* Fe5CuSe6 [R-3], +0.5% biaxial strain in the (0001) plane: MACE-MPA-0 (machine-learned potential) cell volume per atom 16.3 Å3/atom
* cubic cesium lead trifluoride [Pm-3m]: PBE+D3 (remark: doubtful; without LO-TO splitting) highest Γ-point phonon frequency 182 cm⁻¹
* Fe4STe3 [Pmm2], +1% biaxial strain in the (100) plane: r²SCAN net spin moment 1.25 μB per atom
* marcasite-type FeSe2 [Pnnm], +1.2% uniaxial strain along [010]: GW (G0W0 from PBE) (remark: doubtful) theoretical Eg (direct) 0.792 eV
* BiCl3 (bismuth trichloride), 2D form, +1.6% uniaxial strain in its plane, at right angles to a shortest lattice vector, other dimensions held: LDA conduction band minimum below the vacuum level 4.55 eV
* tetragonal EuBi2O4I [P4/mmm]: PBE cell volume per atom 19.4 Å3/atom [experiment: volume = 18.52 Å³/atom (diffraction)]
* rhombohedral ordered W0.75Mo0.25 [R-3m], +2% biaxial strain in the (0001) plane: MACE-MPA-0 (machine-learned potential) cell volume per atom 16.3 Å3/atom
* Ca6BiSiN2 [Fm-3m]: MACE-MPA-0 (machine-learned potential) cell volume per atom 23.7 Å3/atom